| Formula | Space group | Case | Method | Remark | Result | observed |
|---|---|---|---|---|---|---|
| wurtzite CdS | - | uniaxial strain ε = +2.4% along [0001] | GW (G0W0@PBE) | - | theoretical VBM–CBM gap 2.13 eV | unstrained CdS (wurtzite, P63mc): band gap = 2.5 eV (bulk) |
| ordered In0.75Ga0.25Se0.75S0.25 | - | two-dimensional crystal | r2SCAN meta-GGA | doubtful | ionization potential 6.22 eV | - |
| monoclinic ZrSnSe4 | P2/m, #10 | (100) biaxial strain, ε = -1.5% | r2SCAN meta-GGA | - | theoretical VBM–CBM gap 0.00 eV | - |
| α-SnO | - | - | DFT-LDA | - | mean atomic volume 17.0 A^3/atom | volume = 17.48 Å³/atom (diffraction) |
| orthorhombic Si2GeO6 | C222, #21 | (010) biaxial strain, ε = +1% | PBE+D3(BJ) | doubtful | directionally averaged hole effective mass (harmonic mean) 2.736 m_e | - |
| trigonal Rb3As5O9 | P31m, #157 | keeping the Cs3As5O9 lattice | r2SCAN meta-GGA | - | electron band mass 0.66 m_e | - |
| trigonal PbSiGe2 | P3m1, #156 | uniaxial strain ε = -2.4% along [1-100] | MACE-MPA-0 (machine-learned potential) | - | mean atomic volume 26.3 A^3/atom | - |
| orthorhombic Ba3ZrTi2O9 | Pmm2, #25 | - | r2SCAN meta-GGA | doubtful | directionally averaged hole effective mass (harmonic mean) 1.349 m_e | - |